First-principles data

## HfNbTi2O8 [Cm, #8]
DFT-PBE results
volume: 13 Å³ per atom

## CdCuS2 [P3m1]
PBE+D3(BJ) results
volume: 21 Å³ per atom

## ordered TiPtGe0.6Si0.4 [R3m, #160]
DFT-PBEsol results
volume: 17 Å³ per atom

## ordered MgSn0.5Si0.5O3 [R3, #146]
DFT (r2SCAN) results
volume: 10 Å³ per atom

## AuInSe2 [P3m1]
PBE+D3(BJ) results
volume: 28 Å³ per atom

## hexagonal LiI
DFT-PBE results
volume: 33 Å³ per atom
experiment: LiI (Fm-3m): volume = 27.00 Å³/atom (diffraction)

## Ti2AgAl5 [P2, #3]
DFT-PBEsol results
volume: 16 Å³ per atom

## face-centered cubic Pt
DFT-PBE results
volume: 16 Å³ per atom
experiment: volume = 15.09 Å³/atom (diffraction)

## NiAg [P-6m2, #187]
EAM (force field) results
volume: 15 Å³ per atom

## ordered K0.5Li0.5Ge [Imm2, #44]
DFT-PBEsol results
volume: 35 Å³ per atom

## WMoAl10 [P312], -1.5% uniaxial strain along [11-20]
EAM (force field) results
volume: 17 Å³ per atom

## ordered Ge0.25Si0.75O2 [P3m1, #156]
MACE-MPA-0+D3(BJ) (machine-learned potential) results
volume: 18 Å³ per atom

## LuYIn4Ga2 [Pmm2, #25]
vdW-DF-C09 results
volume: 22 Å³ per atom

## L12 NbRh3
DFT-PBEsol results
volume: 14 Å³ per atom
experiment: volume = 14.34 Å³/atom (diffraction)

## In2Si2O7 [C2/m]
AM05 results
volume: 12 Å³ per atom
experiment: volume = 11.89 Å³/atom (300 K, diffraction)

## GeSb2SeTe3 [Imm2, #44], under an applied pressure of 3 GPa
DFT-PBEsol results
volume: 28 Å³ per atom